DFT results

Within mBJ, Ga3AlPN3 (#6) is found to have an electron effective mass of 0.26 m_e.
YN2 (#15) was studied in GGA-PBEsol, where its bulk resistivity at room temperature equals 31.1 μΩ-cm.
Within GGA-PBEsol, CuIr3 (#65) (uniaxial strain ε = -2.4% along [100]) is found to have a longest Cu–X distance (X = first-shell neighbor) of 2.689 Å and a mean transverse normal strain of 0.767 %.
Within PET-MAD-S 1.6+D3(BJ) (machine-learned potential), AgAuAl2S4 (#82) is found to have an atomic volume of 20.7 Å3/atom.
Within r²SCAN+SOC, hexagonal InFeO3 (P63/mmc) (remark: not the ground state) is found to have a magnetic moment per atom of 1.00 μB/atom.
Within r²SCAN, LiYS2 (#141) ((001) biaxial strain, ε∥ = +1.6%, ε⊥ = 0) (remark: without LO-TO splitting) is found to have a top zone-centre optical mode of 269 cm⁻¹.
YAuNi (Imma) was studied in r²SCAN+rVV10, where its heat of formation equals -0.51 eV per atom.
SrCrF6 (#148) was studied in MVS (remark: doubtful: the gap is so narrow that the bands may be crossed or inverted), where its theoretical bandgap equals 0.03 eV.
ordered La2TiMg0.5Zn0.5N (#139) was studied in GGA-PBEsol, where its transverse sound velocity vt of the polycrystalline aggregate equals 2.694 km s⁻¹ and its Debye temperature ΘD from the average sound velocity equals 318.7 K.
Within GGA-PBEsol, BaAu2SnSe4 (#23) is found to have a theoretical bandgap of 0.33 eV.
Within SevenNet-0 (machine-learned potential), FeRh2In (#166) (remark: not the ground state) is found to have an ω_max(Γ) of the simulation cell of 184.0 cm⁻¹.
Within GGA-PBEsol, Ba2AuP (#225) is found to have a lowest zone-centre optic mode frequency (negative when imaginary) of 64.80 cm⁻¹ and an optical anisotropy Δn (ne − no) of 0.000.
Within r²SCAN, Sr2CdPbS4 (#10) is found to have an atomic volume of 25.6 Å3/atom.
Within r²SCAN, Ti4IrZn3 (P4/mmm) (on the lattice of Sc4IrZn3) is found to have an electronic DOS in a window of about ±0.2 eV centered on the Fermi energy of 0.895 states/eV per atom.
MnFePdGa (F-43m) was studied in r²SCAN (remark: doubtful), where its lowest zone-centre optic mode frequency (negative when imaginary) equals 170.0 cm⁻¹.
TaTe4 (#124) (uniaxial strain ε = +0.8% along [001]) was studied in r²SCAN (remark: without LO-TO splitting), where its top zone-centre optical mode equals 176 cm⁻¹.
Ni3Se5O (R3) was studied in rVV10, where its bulk modulus K equals 57 GPa.
TiGaSi (Cmcm) was studied in LDA, where its electronic DOS in a window of about ±0.2 eV centered on the Fermi energy equals 0.510 states/eV per atom.
Na8SeO3 (#221) was studied in LDA, where its electron effective mass equals 0.27 m_e.
Within r²SCAN, AgCd2InS4 (I-42m) (at 1.5 GPa) is found to have an atomic volume of 24.4 Å3/atom.
Experiment gives unstrained CuAlS2 (chalcopyrite, I-42d) a = 5.323, c = 10.44 Å (298 K) and a density of 3.47 g/cm³. chalcopyrite CuAlS2 (biaxially strained by -3% in the (110) plane) was studied in HSE, where its lattice parameter a equals 5.330 Å, its unit cell dimension c equals 10.16 Å, its mass density equals 3.563 g/cm3, its mean nearest-neighbour (NN) spacing equals 2.249 Å, its shortest center-to-vertex distance in the Al coordination polyhedron equals 2.233 Å and its longest Al–X distance (X = first-shell neighbor) equals 2.251 Å.
W4Cu (I4/m) was studied in EAM (force field) (remark: without LO-TO splitting), where its top zone-centre optical mode equals 235 cm⁻¹.
Within GGA-PBEsol, BaPO3 (#12) (remark: doubtful: it relaxed to a cell whose proportions differ from the given one's by over 8%) is found to have a lowest zone-centre optic mode frequency (negative when imaginary) of -413.6 cm⁻¹.
Experiment gives unstrained ZnS (P63mc) a volume of 19.81 Å³/atom (diffraction). Within vdW-DF-cx, wurtzite ZnS (P63mc) (+1% biaxial strain in the (10-10) plane) is found to have an atomic volume of 20.2 Å3/atom.